h-BN (P63/mmc), -3% uniaxial strain along [11-20], other dimensions held; PBE0@PBE (remark: doubtful: the step to a band edge, which was taken from another method's bands, may not hold here); computed E_gap 5.6 eV [experimental value: unstrained BN (hexagonal, P63/mmc): band gap 5.95 eV (single crystal, direct)]
NaLiTa2S6 (R32); BLYP (remark: doubtful: the gap is so narrow that the bands may be crossed or inverted); computed E_gap 0.1 eV
Tl4ClBr3 (Cmmm); DFT-PBE; computed E_gap 2.0 eV
Li2YInO4 (I-4m2); DFT-r2SCAN; computed E_gap 3.2 eV
SnGeSi2O8 (P1), +0.5% biaxial strain in the (001) plane; DFT-PBE; computed E_gap 3.1 eV
WMo3Se4Te4 (P-6m2), ε_biax = +2% in the (0001) plane, all other strains zero; DFT (LDA); computed E_gap 0.0 eV
Li3CuB4C4 (P2/m), uniaxial ε_[001] = +3%, ε⊥ = 0; PBEsol0; computed E_gap 1.5 eV
Ga5P4As (R3m), +4.5% [0001]/[1-100] shear strain; DFT-PBEsol; computed E_gap 1.1 eV [experimental value: unstrained Ga5P4As (alloy, F-43m): band gap 2.2 eV (300 K)]